Calculated properties

formula	space group	system	functional	remark	result	experiment
Y2HfN3	I4/mmm	(001) surface, 14.1 Å film	r2SCAN	-	electronic DOS in a window of about ±0.2 eV centered on the Fermi energy 0.269 states/eV per atom	-
CsRb2Ag3Bi2	No. 166	neutral H_i, 32-atom simulation cell	r2SCAN	-	maximum atomic displacement in the host lattice 0.197 angstrom	-
hexagonal WO3	No. 193	-	SCAN+rVV10	doubtful: it includes the strain energy of another functional's geometry	ΔEf -2.3 eV per atom	WO3 (monoclinic, P21/c): formation enthalpy -842.7 kJ/mol (298 K)
SrGaP (1 1 0)	No. 62	film 7.7 angstroms in thickness	HISS+SOC	-	valence band maximum below the vacuum level 3.3 eV	-
Fr2LiAlF6	No. 164	neutral F_i, 30-atom simulation cell	PBEsol	-	net magnetic moment of the simulation cell (spin only) 1 μ_B; largest on-site spin moment 0.521 μ_B	-
In5Al2N2P5	No. 44	neutral V_Al (next to 4 P), 28-atom simulation cell	r2SCAN	-	mean radial displacement of the defect's first coordination shell (positive outward) -0.433 angstrom; maximum atomic displacement in the host lattice 1.617 angstrom	-
Ca2CoCuN2	No. 47	-	PBEsol+DMFT	-	maximum long-time d-shell magnetic moment in the paramagnetic phase 1.648 μ_B; highest instantaneous on-site magnetic moment of the d electrons 1.914 μ_B	-
Mg2CdZn4O7	No. 160	neutral Mg_Zn (site 1 of 4), supercell size: 42 atoms, reference: pure elements	r2SCAN	-	energy of formation -2.5 eV	-
C54-TiSi2	-	Ir_Si, 1 out of 24	r2SCAN+D3(BJ)-ATM	-	energy of substitution 0.9 eV	-
CaAlF6 (0 0 1)	No. 225	film 8.1 angstroms in thickness	r2SCAN	-	electronic DOS in a window of about ±0.2 eV centered on the Fermi energy 1.704 states/eV per atom	-
Sc6ZnGeN8	P-42m	As substituting for N (next to 1 Ge and 3 Sc), 1 in 16	PBEsol	-	calculated largest energy gap near the Fermi level 1.444 eV; calculated E_LUMO − E_HOMO 1.444 eV	-
TaMo2Se6	Cm	sheet, 1 layer	r2SCAN+D3(BJ)	-	work function 5.5 eV	-
Sr6N2BiSb	No. 225	-	SCAN	-	hole eff. mass (directional harmonic avg.) 0.214 m_0; ΔE_mix vs. Pm-3m Sr3NBi and Pm-3m Sr3NSb 0.839 meV atom⁻¹	-
Zr2Si	No. 189	-	HSE06	-	c33 198.9 GPa; c44 98.48 GPa; Hill-averaged Poisson ratio 0.242; polycrystalline P-wave velocity 6.481 km s⁻¹; polycrystalline transverse sound velocity 3.781 km s⁻¹; elastic-constant Debye temperature TD 462.7 K	-
Ni2Ge3O8	C2/m	(110) surface, 14.6 Å film	HSE06	-	electron affinity 4.1 eV	-
HgPtCl6	C2/m	sheet, 2 layers	r2SCAN+D3(BJ)	-	calculated Eg^dir 1.557 eV	-
MoIr	-	(110) film, about 10 Å thick ({100} on the underlying cubic axes), with Rh for the outermost Ir	HSE06	-	calculated band gap Eg 0.0 eV	-
SnGe4C	No. 119	-	r2SCAN+SOC	doubtful: it includes the strain energy of another functional's geometry	ΔEf 0.5 eV per atom	-
WMo3S3Se5	No. 6	-	r2SCAN+D3(BJ)	-	calculated largest energy gap near the Fermi level 0.888 eV; calculated E_LUMO − E_HOMO 0.888 eV	-
CdZn6O7	No. 5	neutral H_i, supercell size: 28 atoms, reference: pure elements	HSE06	doubtful: it includes the strain energy of another functional's geometry	energy of formation 1.1 eV	-
YNi2Zn4 (1 0 0)	No. 139	film 9.5 angstroms in thickness	LDA	-	work function 3.4 eV	-
Nb2Pd9Bi	No. 123	-	HSEsol	-	electronic DOS in a window of about ±0.4 eV centered on the Fermi energy 0.465 states/eV per atom	-
NaTePO5	No. 2	N_O (site 5 of 5), 1 out of 20	PBEsol	-	calculated largest energy gap near the Fermi level 2.889 eV; calculated E_LUMO − E_HOMO 0.370 eV	undoped NaTePO5 (P-1): band gap 3.83 eV (powder, 298 K, UV-vis-NIR diffuse reflectance)
ceria (CeO2)	-	H_O, 1 out of 32	PBEsol	-	calculated largest energy gap near the Fermi level 1.937 eV; calculated E_LUMO − E_HOMO 0.000 eV	undoped CeO2 (cubic, Fm-3m): band gap 3.2 eV
Sc2AlN3	-	(100)-oriented slab, film thickness ~11 Å, {211}-oriented with respect to the parent cubic axes, Y in place of the outermost Sc	PBEsol	-	calculated band gap Eg 0.0 eV	-
KNbO3	Amm2	Ga substituting for Nb, 1 in 6	PBEsol	-	net magnetic moment of the simulation cell (spin only) 1.907 μ_B; largest on-site spin moment 0.153 μ_B	-
Sr2SiO4	Fddd	(001) surface, 12.9 Å film	HSE06	-	calculated Eg^dir 5.048 eV	-
Ti4Co5Cu	P4/mmm	(110) surface, 8.4 Å film	HSE06	doubtful: it includes the strain energy of another functional's geometry	γ_surf 2.0 J/m^2	-
Fe6PtNi2 (0 0 1)	No. 12	film 10.5 angstroms in thickness	PBEsol	-	average nearest-neighbor distance 2.466 angstrom; film thickness (nucleus to nucleus) 8.795 angstrom; shortest interatomic distance 2.442 angstrom	-
AlGaP2S6Se2	P1	-	PBEsol	-	ΔE_mix vs. P1 AlPS3Se and P1 GaPS3Se 0.043 meV atom⁻¹	-
InAl4As4Sb (11-20)	No. 160	film 6.2 angstroms in thickness	SG4	-	valence band maximum below the vacuum level 5.0 eV	-
MgCdZn2O4	No. 160	Bi_Cd, 1 out of 4	r2SCAN	-	lattice parameter along the a axis 3.288 angstrom; unit-cell parameter c 33.55 angstrom; mean dopant-site bond length (CN = 4) 2.243 angstrom; ΔV/V (per-atom volumes) 1.667 %	-